formula & space group & expt. & theory & result \\
\hline
silica sodalite (silicon(IV) oxide) & Im-3m & SiO2 (P42/mnm): optical gap = 8.75 eV (single crystal, 290 K, optical absorption threshold) & HSE06 & theoretical direct band gap 7.17 eV \\
Pb₃HfO₈ & P-42₁m & - & HSE06 & theoretical direct band gap 1.43 eV \\
Li₃VSe₄ & I-42m & - & HSE06 & theoretical direct band gap 2.33 eV \\
In6AlAs7 & R3 & - & HSE06 & theoretical direct band gap 0.77 eV; theoretical electronic band gap Eg with SOC included 0.65 eV \\
In₂SnO₅ & Cmcm & - & HSE06 & theoretical direct band gap 3.09 eV; theoretical electronic band gap Eg with SOC included 2.98 eV; theoretical density 6.32 g cm⁻³; decomposition energy (negative if stable) 42 meV atom⁻¹ \\
Th2ZrN4 & Pbam & - & HSE06 & theoretical direct band gap 1.58 eV; theoretical electronic band gap Eg with SOC included 1.03 eV \\
ZrSeS & P-3m1 & band gap = 1.46 eV (single crystal, n-type, approximate) & HSE06 & theoretical direct band gap 1.47 eV; theoretical electronic band gap Eg with SOC included 0.79 eV \\
RbZnP & P6₃/mmc & - & HSE06 & theoretical direct band gap 1.50 eV; theoretical electronic band gap Eg with SOC included 1.48 eV \\
SrLaSbS4 & Pnma & - & HSE06 & theoretical direct band gap 2.15 eV; theoretical electronic band gap Eg with SOC included 1.99 eV \\
MgTiTeO₆ & P321 & - & HSE06 & theoretical direct band gap 4.29 eV; theoretical electronic band gap Eg with SOC included 4.18 eV \\
Cu3PSe4 & Pmn21 & band gap = 1.4 eV (powder, 295 K, diffuse reflectance), band gap = 1.35 eV (optical band gap) & HSE06 & theoretical direct band gap 1.30 eV; theoretical electronic band gap Eg with SOC included 1.25 eV; theoretical density 5.37 g cm⁻³; decomposition energy (negative if stable) -65 meV atom⁻¹ \\
CaTi3O7 & P21/m & - & HSE06 & theoretical direct band gap 4.49 eV \\
LaIrO₃ & Pnma & - & HSE06 & theoretical direct band gap 2.30 eV; theoretical electronic band gap Eg with SOC included 2.16 eV \\
KIrO₂ & R-3m & - & HSE06 & theoretical direct band gap 3.75 eV \\
HgCd3Cl4F4 & P-3m1 & - & HSE06+D3 & theoretical direct band gap 3.62 eV; theoretical electronic band gap Eg with SOC included 3.56 eV; theoretical density 5.57 g cm⁻³; decomposition energy (negative if stable) 15 meV atom⁻¹ \\
Ca₄In₇RhO₁₆ & Pm & - & HSE06 & theoretical direct band gap 2.47 eV; theoretical electronic band gap Eg with SOC included 2.45 eV \\
strontium calcium orthosilicate & Pnma & - & HSE06 & theoretical direct band gap 5.83 eV \\
BeThN2 & P21 & BeThN2 (hexagonal): density = 9.464 g/cm³ (X-ray density) & r2SCANh & theoretical direct band gap 3.52 eV; theoretical electronic band gap Eg with SOC included 2.83 eV; theoretical density 8.64 g cm⁻³; decomposition energy (negative if stable) -36 meV atom⁻¹ \\
silver monoiodide & P-3m1 & AgI (P63mc): band gap = 2.8 eV; AgI (phase not stated): band gap = 2.8 eV (direct); AgI (β, wurtzite, P63mc): density = 5.67 g/cm³ & HSE06+D3 & theoretical direct band gap 2.52 eV; theoretical electronic band gap Eg with SOC included 2.19 eV; theoretical density 6.34 g cm⁻³; decomposition energy (negative if stable) 18 meV atom⁻¹ \\
Cu4PSe4I & I-4 & - & r²SCAN & theoretical direct band gap 0.40 eV \\
ThSc₃Zr₆Pt₇Au₃Pb₇Sn₃ & R3m & - & r2SCAN+rVV10 & theoretical direct band gap 0.92 eV \\
kotoite (trimagnesium diborate) & - & - & HSE06 & theoretical direct band gap 7.75 eV \\
ZnTiN2 & P3m1 & - & HSE06 & theoretical direct band gap 2.50 eV \\
TiGeF₆ & P2₁3 & - & HSE06 & theoretical direct band gap 4.97 eV; theoretical electronic band gap Eg with SOC included 4.87 eV \\
tetragonal SrTiO3 & I4/mcm & band gap = 3.26 eV (perovskite, single crystal, 3 K, optical absorption) & HSE06 & theoretical direct band gap 3.41 eV \\
Cs6Sc8O15 & C2/m & - & HSE06 & theoretical direct band gap 4.41 eV \\
W₃Mo₂O₁₅ & P2₁/m & - & HSE06 & theoretical direct band gap 3.57 eV; theoretical electronic band gap Eg with SOC included 2.60 eV \\
spinel silver orthomolybdate & - & optical gap = 3.38 eV (the highest of five samples, the lowest being 3.30 eV, at an unstated temperature, by diffuse reflectance, on a powder) & HSE06 & theoretical direct band gap 3.60 eV; theoretical electronic band gap Eg with SOC included 3.51 eV \\
lithium strontium orthosilicate & Ama2 & - & HSE06 & theoretical direct band gap 6.44 eV \\
NaLaRuH6 & F-43m & - & HSE06 & theoretical direct band gap 3.85 eV; theoretical electronic band gap Eg with SOC included 3.60 eV \\
Sr3Cd2As2S2 & R-3m & - & HSE06 & theoretical direct band gap 1.79 eV \\
BaSr(O2)2 & C2/m & - & HSE06 & theoretical direct band gap 4.08 eV; theoretical electronic band gap Eg with SOC included 4.07 eV \\